Task: estimate the DFT (PBE) result for PtCu3 in Pm-3m (at 9 GPa).
Answer: volume per atom 12 Å^3/atom

Experimentally, PdTe2 (P-3m1) has a volume of 23.90 Å³/atom (113 K, diffraction).
Task: estimate the DFT (PBEsol) result for PdTe2 in P-3m1.
Answer: volume per atom 24 Å^3/atom

As measured, LaAlO3 (R-3c) at ambient pressure has a volume of 10.85 Å³/atom (diffraction).
Q: What does PET-OMAD-S (machine-learned potential) give for rhombohedral LaAlO3 in R-3c (at 12 GPa)?
A: The volume per atom is 10 Å^3/atom.

In experiments on unstrained ReO3 (Pm-3m), the volume is 13.02 Å³/atom (diffraction).
Q: What does RPBE give for cubic ReO3 in Pm-3m (-2.25% uniaxial strain along [110])?
A: The volume per atom is 14 Å^3/atom.